DFT results

According to PET-OMat-S (machine-learned potential), PtNiSi₂ in Pm has an E_form of -0.56 eV/atom.
According to DFT-PBE, ordered GaP₀.₄As₀.₄Sb₀.₂ in R3m has an a-axis lattice constant of 4.062 Å, a c-axis lattice parameter of 49.86 Å, a mass density of 4.770 g/cm3, an average nearest-neighbor distance ⟨dNN⟩ of 2.448 Å and a minimum nearest-neighbour distance of 2.372 Å.
At the DFT (LDA) level, the (112̄0) surface plane of BeTiB in P6̄m2 (6.6 Å thick layer) shows a workfunction of 4.39 eV.
According to PBE+D3, a sheet of SrFI in P4/nmm (2 layers) (remark: doubtful) has a harmonic mean of the directional hole effective masses of 0.688 mₑ.
According to DFT (LDA), ordered AlP₀.₂As₀.₆Sb₀.₂ in R3m has an effective mass of electrons of 0.13 mₑ.
Experiment gives undoped SrTiO3 (Pm-3m) a band gap of 3.2 eV (bulk). According to DFT-PBE, Pb substituting for Sr in cubic SrTiO3 in Pm-3m (1 in 7) has a calculated largest energy gap near the Fermi level of 1.880 eV and a calculated energy gap between occupied and unoccupied states of 1.880 eV.
At the DFT (LDA) level, a two-dimensional crystal of GeBi₂Se₂Te₂ in R3m (number of layers: 2) (remark: doubtful) shows an ionization potential (IP) of 5.30 eV.
At the optB88-vdW level, V₅B₂Si in Fmmm shows an electronic DOS in a window of about ±0.4 eV centered on the Fermi energy of 0.461 states/eV per atom.
According to DFT-PBE, the (112̄0) surface plane of TaAl in P6̄m2 (7.3 Å thick layer) has an average nearest-neighbor distance ⟨dNN⟩ of 2.775 Å, a film thickness (nucleus to nucleus) of 5.676 Å and a minimum nearest-neighbour distance of 2.732 Å.
According to DFT-PBEsol, the (001) surface plane of WMo₂Si₆ in C222 (19.7 Å thick layer) has a workfunction of 4.27 eV.
At the DFT-PBE level, the (010) surface of WMoC in P21212 (10.5 Å film) shows an electronic DOS in a window of about ±0.2 eV centered on the Fermi energy of 0.703 states/eV per atom.
According to GFN1-xTB (tight binding), SiGe3 in Cc has an atomic volume of 21.9 A^3/atom.
Measurements on In2Ge2O7 (C2/m) find a band gap of 4.43 eV. According to hybrid DFT (HSE06), monoclinic indium germanate has a calculated smallest direct gap of 3.469 eV.
At the DFT (r2SCAN) level, a neutral carbon vacancy (V_C) (site 2 of 4) in TaNb₂C₃ in P2/m (24 atoms per supercell) shows an electronic DOS in a window of about ±0.4 eV centered on the Fermi energy of 0.339 states/eV per atom.
At the PET-OMat-S (machine-learned potential) level, Fe₃NiB₂ in Fmm2 shows a Hill shear modulus of 112.5 GPa and an aggregate Young's modulus Y (VRH) of 288.6 GPa.
At the DFT (LDA) level, ordered Hf₀.₅Zr₀.₅O₂ in P4̄m2 shows an a-axis lattice constant of 3.545 Å and a c-axis lattice parameter of 5.095 Å.
At the DFT-PBEsol level, Heusler TaRu2Al in Fm-3m shows an electronic DOS in a window of about ±0.2 eV centered on the Fermi energy of 0.035 states/eV per atom.
At the PBE+D3(BJ) level, a neutral Se-on-Te antisite in Ga4TeSe3 in P3m1 (32-atom cell, from the pure elements) shows an E_form of -0.67 eV.
Experiment gives ZnS (phase not stated) an electron affinity of 3.9 eV (300 K). At the DFT-PBEsol level, the (10-10) surface of wurtzite ZnS in P63mc (9.8 Å film) shows an electron affinity χ of 3.67 eV.
Measurements on CuSbS2 (Pnma) find an optical gap of 1.4 eV (taken as an indirect edge, at an unstated temperature, by diffuse reflectance, on a powder). At the hybrid DFT (HSE06) level, chalcostibite copper antimony disulfide in Pnma shows a calculated Eg of 1.65 eV.
According to DFT-PBE, a neutral indium antisite on the scandium site (In_Sc) in ScPtIn in P31m (27-atom cell, chemical potentials of the pure elements) (remark: doubtful: it includes the strain energy of another functional's geometry) has an E_form of 1.78 eV.
At the DFT-PBEsol level, Sc2GeSiO7 in Cm shows a mean clamped-ion dielectric constant of 3.725 and a polarization-averaged long-wavelength refractive index of 1.930.
At the DFT (LDA) level, the (112̄0) surface plane of GaAlNP in P3m1 (5.2 Å thick layer) shows an electron affinity χ of 4.09 eV.
At the DFT (LDA) level, RuIr in P4/mmm shows a ħω_p (directional average) of 10.23 eV, an ab-plane unscreened plasma frequency of 10.29 eV, a Drude plasma frequency for light polarized along c of 10.11 eV, a (ρλ)_avg over directions of 3.833 10⁻¹⁶ Ω m², an in-plane ρλ product of 3.766 10⁻¹⁶ Ω m² and a ρλ figure of merit for c-axis transport of 3.975 10⁻¹⁶ Ω m².
According to DFT-PBEsol, the (010) surface plane of TiMoSi₂ in P6̄m2 (7.3 Å thick layer) has an average nearest-neighbor distance ⟨dNN⟩ of 2.508 Å, a film thickness (nucleus to nucleus) of 5.767 Å and a minimum nearest-neighbour distance of 2.463 Å.
Experimentally, Ti (P63/mmc) has a plasma energy of 2.52 eV (Drude fit by eye to infrared optical constants). According to DFT-PBE, Ti in Cmcm has an electronic DOS in a window of about ±0.4 eV centered on the Fermi energy of 1.257 states/eV per atom, a ħω_p (directional average) of 3.841 eV and a (ρλ)_avg over directions of 11.54 10⁻¹⁶ Ω m².
At the DFT-PBE level, a neutral chlorine vacancy (V_Cl) in magnesium chloride in P4₂/mnm (in-plane strain: -1% biaxial, plane: (001), cell size: 24 atoms, μ_Mg at the Mg-rich limit) shows an E_form of 1.54 eV.
At the DFT-PBE level, the (112̄0) surface plane of Hf₄N₃ in R3m (4.8 Å thick layer) shows an average nearest-neighbor distance ⟨dNN⟩ of 2.106 Å, a film thickness (nucleus to nucleus) of 3.192 Å and a minimum nearest-neighbour distance of 2.006 Å.
According to DFT-PBE, the (0001) surface of Mg3Au in P63/mmc (8.5 Å film) has an average nearest-neighbor distance ⟨dNN⟩ of 2.787 Å, a film thickness (nucleus to nucleus) of 6.944 Å and a minimum nearest-neighbour distance of 2.726 Å.
At the DFT (r2SCAN) level, a selenium dopant on a sulfur site (Se_S) in zirconium carbosulfide MAX phase (1 out of 8) shows an electronic DOS in a window of about ±0.4 eV centered on the Fermi energy of 0.222 states/eV per atom.
According to DFT-PBEsol, a nitrogen dopant on a carbon site (N_C) in chromium gallium carbide MAX phase (25% N doping) has an electronic DOS in a window of about ±0.4 eV centered on the Fermi energy of 0.946 states/eV per atom.
At the DFT-PBEsol level, a hafnium dopant on a zirconium site (Hf_Zr) in cubic perovskite barium zirconate (1 out of 8) shows an a-axis lattice constant of 4.178 Å, an average distance from the dopant site to its 6 nearest neighbors of 2.082 Å and a relative variation of the volume per atom of -0.201 %.